Simulation summary

compound; space group; system; theory; remark; result; measured
HfTiN2; P4/mmm; -1% (001) biaxial strain; DFT (PBEsol); -; volume 10 Å^3/atom; -
PbCaVO4; I4mm; -; r2SCAN+rVV10; -; total magnetic moment per atom 0.1 μ_B/atom; -
Si2CN4; Aea2; +2.4% biaxial strain in the (001) plane; GFN1-xTB (tight binding); -; "strain-induced change in total energy 16.40 meV/atom; half-trace of the in-plane stress tensor (compression negative) 7.524 GPa"; -
InTe; R3m; -; CHGNet 0.3.0+D3(BJ) (machine-learned potential); "doubtful: it relaxed to a cell whose proportions differ from the given one's by over 8%; without LO-TO splitting"; highest optical phonon frequency at Γ 176 cm⁻¹; -
Al2NP; R3m; +3% biaxial strain in the (0001) plane, other dimensions held; DFT (PBEsol); without LO-TO splitting; highest optical phonon frequency at Γ 621 cm⁻¹; -
Pt3NiSiGe3; Pm; -; DFT (PBEsol); -; "lattice parameter a 5.554 angstrom; b 3.614 angstrom; cell parameter along the c axis 6.031 angstrom; ρ 12.21 g/cm^3; average nearest-neighbor distance 2.419 angstrom; lattice angle β of the conventional cell 90.21 deg"; -
In4Sb3P; P-43m; -; MACE-MPA-0+D3(BJ) (machine-learned potential); without LO-TO splitting; highest optical phonon frequency at Γ 288 cm⁻¹; -
In4AlSb5; Imm2; -; DFT (PBEsol); -; wavenumber of the lowest-lying optical phonon at the Brillouin zone centre (negative if imaginary) 34.75 cm⁻¹; -
MgCdSSe; R3m; -; DFT (PBEsol); -; calculated min. direct gap 1.121 eV; -
MgAl2CGe; P3m1; -2.4% [0001] uniaxial strain; PET-OMat-S (machine-learned potential); -; volume 15 Å^3/atom; -
LiGa3; Pm-3m; -; DFT (PBEsol); -; "ρ 5.545 g/cm^3; average nearest-neighbor distance 2.839 angstrom; lattice parameter a 4.015 angstrom; average nearest-neighbor distance at the 12-coordinate Li site 2.839 angstrom"; -
SnGe3HfSiN8; Pm; +1.5% [100] uniaxial strain; PBE0@PBE; doubtful: the step to a band edge, which was taken from another method's bands, may not hold here; calculated energy gap 3.4 eV; -
Fe6PtAg; P4/mmm; -; DFT (r2SCAN); doubtful: it includes the strain energy of another functional's geometry; formation energy from the elements 0.1 eV/atom; -
TaOS; Cmmm; -; MACE-MPA-0 (machine-learned potential); without LO-TO splitting; highest optical phonon frequency at Γ 569 cm⁻¹; -
CaCu5-type LaCo5; -; +1.5% (0001) biaxial strain; WC; -; "N(E) within ~0.2 eV of EF 1.695 states/eV per atom; near-EF spin polarization -80.18 %; largest atomic spin magnetic moment 1.504 μ_B"; unstrained LaCo5 (P6/mmm): ordered moment = 1.6 μB (for Co, 293 K, time-of-flight neutron powder diffraction)
HfZrNi2Sn2; R3m; -1% [0001] uniaxial strain; DFT-LDA; -; "directionally averaged hole effective mass (harmonic mean) 0.581 m_0; strain-induced change in total energy 1.208 meV/atom; applied uniaxial stress (σ > 0 for tension) -2.060 GPa"; -